Simulation summary

## La3Se4 (I-43d)
revPBE results
magnetization M: 0.00 μB/atom

## 211 MAX phase Ti2AlC
AM05 results
magnetization M: 0.00 μB/atom

## V6O13 (C2/m)
r²SCAN+D4 results
magnetization M: 0.21 μB/atom

## GdFeO3-type YTiO3
SCAN results
magnetization M: 0.20 μB/atom
measured: saturation moment per atom 0.168 μB (orthorhombic GdFeO3-type perovskite, single crystal, 5 K, SQUID magnetometry)

## Mn2O3 (Pbca)
vdW-DF2 results
magnetization M: 0.80 μB/atom

## Ti3GeC2 (P63/mmc)
rVV10 results
magnetization M: 0.00 μB/atom

## MnP-type IrSi (Pnma, no. 62)
PBEsol results
magnetization M: 0.00 μB/atom

## CdCr2Se4 spinel
r²SCANh results
magnetization M: 0.86 μB/atom
measured: saturation moment per atom 0.8543 μB (magnetometry)

## C40 TaSi2
r²SCAN+D4 results
magnetization M: 0.00 μB/atom

## A15 Nb3Ir
B3LYP results
magnetization M: 0.00 μB/atom

## GdScO3 (Pnma, no. 62)
r²SCANh results
remark: in its own antiferromagnetic order
magnetization M: 0.00 μB/atom

## TiOCl (Pmmn, no. 59)
B3LYP results
remark: it relaxed far from the starting structure; in its own antiferromagnetic order
magnetization M: 0.00 μB/atom

## sursassite Mn2Al3Si3O11(OH)3
PBE0 results
remark: in its own antiferromagnetic order
magnetization M: 0.00 μB/atom

## MnPt (P4/mmm)
rVV10 results
remark: in its own antiferromagnetic order
magnetization M: 0.00 μB/atom

## Heusler Pd2MnSn
rVV10 results
magnetization M: 1.03 μB/atom
measured: saturation moment per atom 1.06 μB (L2_1)

## Fe2Mo3O8 (P63mc)
r²SCAN+U results
remark: in its own antiferromagnetic order
magnetization M: 0.00 μB/atom